Computed values

Task: estimate the r2SCAN+D3(BJ)-ATM result for ZnAl4As4S (R3m) (+2.4% biaxial strain in the (0001) plane).
Answer: mean atomic volume 22.8 Å³/atom

Q: What does EAM (force field) give for CoPtNi (Imm2)?
A: The mean atomic volume is 12.0 Å³/atom.

Task: estimate the MACE-MPA-0 (machine-learned potential) result for SrPdAg4 (F-43m).
Answer: mean atomic volume 21.1 Å³/atom

Q: What does PBEsol give for CaZrBi2 (R-3m) (-2.4% uniaxial strain along [1-100])?
A: The mean atomic volume is 28.6 Å³/atom.

Q: What does r2SCAN+SOC give for SrCaLa2Cu (P4/mmm)?
A: The mean atomic volume is 39.0 Å³/atom.

Q: What does rev-vdW-DF2 give for ordered ZrAsTe0.5Se0.5 (Imm2)?
A: The mean atomic volume is 22.2 Å³/atom.

Q: What does HISS give for LuSi (Cmcm)?
A: The mean atomic volume is 19.9 Å³/atom.

Q: What does PET-OMat-S (machine-learned potential) give for CdAs2 (I4122)?
A: The mean atomic volume is 26.6 Å³/atom.

Q: What does r2SCAN-L give for CdInAsS (R3m)?
A: The mean atomic volume is 27.3 Å³/atom.

Task: estimate the PET-MAD-S 1.6 (machine-learned potential) result for Mg2KGaS4 (I-42m).
Answer: mean atomic volume 23.4 Å³/atom

Q: What does HSE06 give for Mg3Cd3Se5Te (P3m1) (-0.8% uniaxial strain along [0001])?
A: The mean atomic volume is 28.6 Å³/atom.

Q: What does r2SCANh give for SrVF6 (R-3m) (-1% biaxial strain in the (11-20) plane)?
A: The mean atomic volume is 12.5 Å³/atom.

Task: estimate the rMS-RPBEl result for VTa4NbC6 (P3m1).
Answer: mean atomic volume 10.8 Å³/atom

Q: What does r2SCAN+SOC give for ordered HfTa0.5Nb1.5N3 (R32)?
A: The mean atomic volume is 10.9 Å³/atom.

Q: What does LDA+SOC give for LiLuSTe (P3m1)?
A: The mean atomic volume is 23.8 Å³/atom.

In the lab, LiBO2 (P21/c) shows a volume of 9.26 Å³/atom (diffraction).
Task: estimate the r2SCAN+D3(BJ)-ATM result for lithium metaborate (I-42d).
Answer: mean atomic volume 7.1 Å³/atom

Task: estimate the rigid-ion Morse (force field) result for SrCaTi2O6 (R3).
Answer: mean atomic volume 13.0 Å³/atom

Task: estimate the BEEF-vdW result for Pt3TeS5 (Cm) (remark: doubtful: it relaxed to a cell whose proportions differ from the given one's by over 8%).
Answer: mean atomic volume 22.5 Å³/atom

Task: estimate the PBEsol result for CsSnGaF6 (P1) (-1.2% uniaxial strain along [001]).
Answer: mean atomic volume 18.2 Å³/atom

Task: estimate the r2SCAN+rVV10 result for PbZnSeTe (R3m).
Answer: mean atomic volume 32.8 Å³/atom

Q: What does r²SCAN give for In5AlAs6 (P3m1)?
A: The mean atomic volume is 27.5 Å³/atom.

Q: What does PBEsol give for Ta2Nb2Pt (Cm)?
A: The mean atomic volume is 16.9 Å³/atom.

Task: estimate the optB88-vdW result for BaMgAl3 (I-4m2) (-1% uniaxial strain along [100]).
Answer: mean atomic volume 25.4 Å³/atom

Task: estimate the vdW-DF3-opt2 result for Ti3WN2 (Imma).
Answer: mean atomic volume 12.2 Å³/atom